DFT results

With PBE, we obtain for GeSi$_2$N$_4$ (space group Pm, #6) ((001) plane strained biaxially by +3%, remaining dimensions unchanged) a computed smallest valence-to-conduction band gap at the same k-point of 3.346 eV. When unstrained CsSnCl1.5Br1.5 (alloy, Pm-3m) is measured, the band gap is 2.26 eV (diffuse reflectance). With HSE06, we obtain for Sn$_2$Cs$_2$Cl$_3$Br$_3$ (space group Pmm2, #25) (under biaxial strain of -1.2% in the (001) plane) a computed smallest valence-to-conduction band gap at the same k-point of 1.243 eV. When GaP (P63mc) is measured, the band gap is 2.19 eV (nanostructure, film, 10 K, photoluminescence excitation). Calculations on wurtzite GaP (space group P6$_3$mc, #186) (uniaxial strain ∥ [11-20]: +1.6%) with PBEsol yield a computed smallest valence-to-conduction band gap at the same k-point of 1.129 eV. Experimentally, SnZnCu2Se4 (tetragonal (kesterite or stannite), I-4) at ambient pressure has a band gap of 0.95 eV (300 K, spectroscopic ellipsometry). With PBE0, we obtain for stannite SnZnCu$_2$Se$_4$ (pressurized to 2 GPa) a computed smallest valence-to-conduction band gap at the same k-point of 1.337 eV. Calculations on Ti$_4$LaCa$_2$LiO$_{12}$ (space group I4/mmm, #139) with r²SCAN0 yield a computed smallest valence-to-conduction band gap at the same k-point of 4.627 eV. With HSE06@PBE, we obtain for B$_2$AsSb (space group R3m, #160) a computed smallest valence-to-conduction band gap at the same k-point of 1.984 eV. With HSE06@PBE, we obtain for YGaLuN$_3$ (space group Imm2, #44) a computed smallest valence-to-conduction band gap at the same k-point of 2.505 eV. With LDA, we obtain for a nanosheet of MoTe$_2$ a computed smallest valence-to-conduction band gap at the same k-point of 1.239 eV.